compound; symmetry; case; functional; remark; mean atomic volume [Å^3/atom]; expt.
TiO2; #152; -2% biaxial strain in the (0001) plane; GFN1-xTB (tight binding); doubtful; 16.7; unstrained TiO2 (P42/mnm): volume = 10.41 Å³/atom (diffraction)
LiNa5Se3; #189; at 2 GPa; PET-MAD-S 1.6 (machine-learned potential); -; 23.5; -